According to DSH, Zn3S2Se [R3m] (+4.5% biaxial strain in the (0001) plane) has a calculated energy gap of 3.05 eV.
At the HSE06 hybrid DFT level, Cu2PbO2 [C2/c] shows a calculated energy gap of 1.62 eV. In experiments on it, the band gap is 1.7 eV (powder, optical measurement).
At the HSE06 hybrid DFT level, Hf4Ru [I4/m] shows an E_f of -0.32 eV/atom.
According to r2SCAN meta-GGA, Ge3Si4C7 [R3m] has a static dielectric constant of 10.2.
At the PET-OMat-S (machine-learned potential) level, TiCoGe [P-62m] (-1.2% uniaxial strain along [11-20]) (remark: without LO-TO splitting) shows a highest optical phonon frequency at Γ of 307 cm-1.
According to PET-MAD-S 1.6 (machine-learned potential), sodium hexafluorotantalate (NaTaF6) [Fm-3m] has a wavenumber of the lowest-lying optical phonon at the Brillouin zone centre (negative if imaginary) of 19.57 cm-1.
According to vdW-DF-cx, SrPbMo2O8 [I-4] (remark: doubtful: it includes the strain energy of another functional's geometry) has an E_f of -2.38 eV/atom.
At the r2SCAN meta-GGA level, Y2Sc2Si2N [I4/mmm] shows a cell volume per atom of 19.7 Å3/atom.
At the DFT-LDA level, TlInCd2F4Cl2 [I4mm] shows a hole eff. mass (directional harmonic avg.) of 0.740 m_0, an alloy formation enthalpy from the P4mm parent compounds TlCdF2Cl and InCdF2Cl of -0.874 meV/atom, a Voigt–Reuss–Hill shear modulus of 9.83 GPa, an aggregate Young's modulus Y (VRH) of 27.83 GPa, a highest Γ-point phonon frequency of the simulation cell of 444.6 cm-1 and a Poisson's ratio νH in the Hill approximation of 0.416.
At the r2SCAN meta-GGA level, SnCoGe [F-43m] shows a bulk elastic modulus of 119 GPa.
According to r2SCAN meta-GGA, Li3Tl2Br5 [C2/m] (+0.5% biaxial strain in the (001) plane) has a static dielectric constant of 16.0.
According to PET-OMat-S (machine-learned potential), Mn5Al [P4/mmm] has an elastic constant C44 of 123.4 GPa, a Poisson's ratio νH in the Hill approximation of 0.227, a vL (polycrystal) of 5.910 km/s, a shear sound speed (polycrystalline) of 3.512 km/s and a Debye temperature derived from elastic moduli of 510.1 K.
At the r2SCAN meta-GGA level, L10 TaIr shows a mean density of states in a window of roughly ±0.2 eV centred on EF of 0.705 states/eV per atom, an average band velocity magnitude at EF of 6.581 10⁵ m/s, a polarization-averaged intraband plasma energy of 7.607 eV, a ħω_p,ab of 7.627 eV, a c-axis Drude plasma frequency of 7.567 eV and a product of resistivity and electron mean free path, averaged over directions of 6.481 10⁻¹⁶ Ω m².
According to RPA@PBEsol, L12 TiNi3 (remark: doubtful: it includes the strain energy of another functional's geometry) has an E_f of -0.45 eV/atom. When TiNi3 (P63/mmc) is measured, the formation enthalpy is -168.8 kJ/mol (298 K, direct synthesis calorimetry).
At the DFT-LDA level, YLuSi2O7 [C2] shows an electron effective mass of 0.50 m_0.
According to r2SCAN meta-GGA, Sr2AuP [R-3m] has a cell volume per atom of 31.5 Å3/atom.
According to SCAN+rVV10, CsRb2InBr2Cl2 [P2/m] (remark: doubtful) has a hole eff. mass (directional harmonic avg.) of 2.017 m_0.
According to DFT (PBEsol), Zn6Se2TeS3 [P1] has a vL (polycrystal) of 4.670 km/s, a shear sound speed (polycrystalline) of 2.476 km/s and a Debye temperature derived from elastic moduli of 296.0 K.
According to HSE06 hybrid DFT, ScZrV2P2 [I4mm] has a cell volume per atom of 15.1 Å3/atom.
At the PET-MAD-S 1.6 (machine-learned potential) level, Th4N4BrF3 [I4mm] (remark: without LO-TO splitting) shows a highest optical phonon frequency at Γ of 701 cm-1.
At the PET-OMat-S (machine-learned potential) level, RbBiSe2 [R-3m] shows an E_f of -0.77 eV/atom.
According to DFT (PBEsol), Zn2Ni3Si [R-3m] has a calculated energy gap of 0.00 eV.
According to r2SCAN meta-GGA, Mg2GaBiO6 [R3] (-3% biaxial strain in the (10-10) plane) has a cell volume per atom of 10.5 Å3/atom.
At the rVV10 level, ZrNb2Te6 [P-31m] shows a calculated energy gap of 0.00 eV.